Calculated properties

crystal	space group	case	functional	remark	result	measured
Na9 P1 Sb2	C2/m	-	GGA-PBEsol	-	lattice parameter a 8.940 angstrom; unit-cell parameter b 15.57 angstrom; c-axis lattice parameter 5.155 angstrom	-
rhodium silicide(0 1 0)	P2₁/c	4.6 Å film	GGA-PBEsol	-	vacuum work function 4.8 eV	-
As2 B1 In1(11-20)	P3m1	7.5 Å film	GGA-PBE	-	calculated bandgap energy 0.5 eV	-
HfZrTiN3	P3m1	neutral Zr vacancy, 24-atom cell	r²SCAN	-	average nearest-neighbor outward relaxation at the defect site 0.062 angstrom; largest displacement magnitude among host-lattice atoms 0.128 angstrom	-
C1 Hf2 N1	R-3m	-	r²SCAN	-	volume 12 A^3/atom	-
Al2 As3 Ga1(1 0 0)	Imm2	6.1 Å film	PBE+D3(BJ)	doubtful: it includes the strain energy of another functional's geometry	surface energy σ 0.9 J/m²	-
Al1 Mn3	Fm-3m	-	GGA-PBE	not the ground state; doubtful: the run may have ended in a false, metastable or unconverged electronic or spin state	density of states within about 0.2 eV of the Fermi energy 1.344 states/eV per atom; ⟨vF⟩ 1.505 10⁵ m/s; electron spin polarization in an energy window around EF 19.06 %; largest local magnetic moment (spin contribution) 1.052 μ_B	-
Cd1 Li2 S4 Sn1	Pmn2₁	-	HSEsol	-	calculated bandgap energy 3.0 eV	optical gap = 3.26 eV (diffuse-reflectance spectroscopy)
galena (lead sulphide)	-	-	GGA-PBE	-	volume 27 A^3/atom	volume = 25.98 Å³/atom (200 K, diffraction)
Mo3 S5 Se1	-	2D form	PET-MAD-S 1.6 (machine-learned potential)	-	average in-plane Young's modulus Y2D 120.2 N/m	-
Nb4 Se8 V1	P6₃/mmc	-	r²SCAN	-	density of states within about 0.4 eV of the Fermi energy 0.354 states/eV per atom; electron spin polarization in an energy window around EF 16.39 %; largest local magnetic moment (spin contribution) 1.904 μ_B	-
Hf1 S1 Se1	P3m1	2D form, 4 layers	PET-MAD-S 1.6+D3(BJ) (machine-learned potential)	-	cleavage energy 0.4 J/m²	-
Br6 Cd1 Ti1	-	2D form	GGA-PBEsol	-	calculated bandgap energy 1.5 eV	-
Nb1 S4 Se2 Sn2	Cm	2D form, 1 layer	r²SCAN	-	density of states within about 0.2 eV of the Fermi energy 0.207 states/eV per atom	-
barium orthotitanate(0 0 1)	I4/mmm	20.2 Å film	GGA-PBE	-	surface energy σ 0.3 J/m²	-
Al9 Nb1 Ti2	P-1	neutral vacancy on the aluminum sublattice (VAl) (site 4 of 4), 24-atom cell, from the pure elements	vdW-DF2	doubtful: it includes the strain energy of another functional's geometry	defect formation enthalpy ΔHf 1.9 eV	-
Mg1 O4 Zn3	P3m1	neutral vacancy on the zinc sublattice (VZn) (site 2 of 3), 32-atom cell	LDA	doubtful: the moment doesn't fit the electron count, so bands are partly filled on this k-mesh	total magnetic moment per cell 1.75 μ_B; largest local magnetic moment (spin contribution) 0.310 μ_B	-
Bi1 La1 Se4 Y2	P4/mmm	-	PET-OMat-S (machine-learned potential)	-	formation energy per atom -1.3 eV/atom	-
Ga2 In3 Sb5	R3m	-	GGA-PBEsol	doubtful	density of states within about 0.4 eV of the Fermi energy 0.062 states/eV per atom	-
Hf1 Zr1	P-6m2	substitutional niobium on the zirconium site (NbZr), under +2% of biaxial strain in the (0001) plane, 1 in 18	GGA-PBEsol	-	lattice parameter a 3.232 angstrom; c-axis lattice parameter 4.974 angstrom; average nearest-neighbor distance at the 12-coordinate dopant site 3.138 angstrom; ΔV_atom/V_atom -0.382 %	-
In2 S1 Se1	-	neutral vacancy on the indium sublattice (VIn) (next to 1 In and 3 S) in a sheet, 36-atom cell, from the pure elements	MACE-MPA-0 (machine-learned potential)	-	defect formation enthalpy ΔHf 2.8 eV	-
Hf4CN2	Cmme	neutral Hf vacancy (next to 4 N), 28-atom cell, from the pure elements	GGA-PBEsol	-	defect formation enthalpy ΔHf 2.8 eV	-
Cd1 Se2 Zn1(11-20)	P3m1	8.3 Å film	HSE06@PBE	-	valence band maximum below the vacuum level 6.4 eV	-
Ag1 Al2 Ti1(1 1 0)	P4/mmm	8.1 Å film	GGA-PBEsol	-	calculated bandgap energy 0.0 eV	-
hafnium monosilicide	-	thin (001)-oriented layer, about 8 Å thick	GGA-PBEsol	-	density of states within about 0.2 eV of the Fermi energy 0.766 states/eV per atom	-
Cd1 Mg6 O8 Zn1	P2/m	neutral hydrogen in an interstitial position (Hᵢ), 32-atom cell, from the pure elements	GGA-PBEsol	doubtful	defect formation enthalpy ΔHf 2.1 eV	-
In	I4/mmm	(110) surface, 17.1 Å film	PET-OMat-S (machine-learned potential)	-	surface energy σ 0.3 J/m²	In (I4/mmm): mean surface energy = 0.63 J/m² (generally measured just below the melting point)
MoWSe3Te	P3m1	Bi substituting for Se (site 4 of 6), 1 in 18	optB88-vdW	-	calculated widest band gap in the vicinity of the Fermi level 0.320 eV; calculated HOMO-LUMO energy gap ΔEHL 0.000 eV	-
Ga1 In2 Sb3	Pm	-	SevenNet-l3i5 (machine-learned potential)	-	formation energy per atom -0.1 eV/atom	-
Ni3Sn-type Mg₃Cd	-	-	LDA	-	volume 21 A^3/atom	-
Ga1 In2 P3(1 0 0)	Imm2	6.1 Å film	HSE06@PBE	-	CBM depth below vacuum 4.5 eV	-
Ge1 S2 Sn1	P2₁/m	2D form, 1 layer	HSE06@PBE	-	valence band maximum below the vacuum level 5.1 eV	-